Simulation summary

SrMoAsO2 (P4/mmm)
functional: PET-OMAD-S (machine-learned potential)
elastic stiffness coefficient c44: 38.44 GPa
Poisson's ratio from the Hill-averaged bulk and shear moduli: 0.287
speed of sound (longitudinal, polycrystalline): 6.226 km s⁻¹
isotropic aggregate VS: 3.400 km s⁻¹
ΘD (elastic): 446.8 K

gray As (R-3m), +2.4% biaxial strain in the (0001) plane
functional: PET-OMat-S+D3(BJ) (machine-learned potential)
cell volume per atom: 21.8 Å³/atom
experiment: unstrained As (R-3m): volume 21.53 Å³/atom (diffraction)

Cr2ZrTiN4 (C2/m), up-up-down spin configuration
functional: DFT (PBEsol)
average nearest-neighbor distance: 2.055 Å

Pb2Ge3C (Cm), at a pressure of 8 GPa
functional: PET-OMAD-S (machine-learned potential)
cell volume per atom: 21.4 Å³/atom

Ca2Fe2N3 (C2/m), -2.4% uniaxial strain along [010]
functional: PBEsol+DMFT
maximum PM-phase persistent d-shell moment: 1.025 Bohr magnetons
largest unscreened (instantaneous) d-shell local moment: 2.171 Bohr magnetons
quasiparticle mass renormalisation: 2.128

MnFe8Ni3 (Pmmm), at 2.5 GPa
functional: HSE03
net magnetic moment μ: 2.54 μB per atom

CeSn (P63/mmc)
functional: hybrid DFT (HSE06)
E_f: -0.37 eV/atom

Mg2AlTaO6 (R3), using the Mg2ScTaO6 cell parameters
functional: DFT (r2SCAN)
elastic stiffness coefficient c33: 241.8 GPa
elastic stiffness coefficient c44: 51.82 GPa
Poisson's ratio from the Hill-averaged bulk and shear moduli: 0.268
speed of sound (longitudinal, polycrystalline): 6.237 km s⁻¹
isotropic aggregate VS: 3.511 km s⁻¹
ΘD (elastic): 523.2 K

U2Ir2Ga (P4/mbm)
functional: rMS-RPBEl
net magnetic moment μ: 0.10 μB per atom

Cd4Co (Ibam)
functional: DFT (PBEsol)
cell volume per atom: 19.1 Å³/atom

rutile SnO2
functional: rSCAN
E_f: -1.97 eV/atom
experiment: formation enthalpy -580.7 kJ/mol (tetragonal, 298 K)

Ca2MnS3 (P-3m1)
functional: LDA+U
remark: not the ground state
net magnetic moment μ: 0.83 μB per atom

InSiP (R3m)
functional: hybrid DFT (HSE06)
calculated smallest direct gap: 1.548 eV
hole effective mass (harmonic mean over directions): 0.245 mₑ

FeMn (R-3m)
functional: DFT (r2SCAN)
remark: not the ground state; doubtful
E_f: 0.63 eV/atom

Be4ZnTe5 (I-4m2)
functional: DFT (r2SCAN)
E_f: -0.47 eV/atom

Rb4KNaSb2 (P-6m2)
functional: DFT (r2SCAN)
cell volume per atom: 44.4 Å³/atom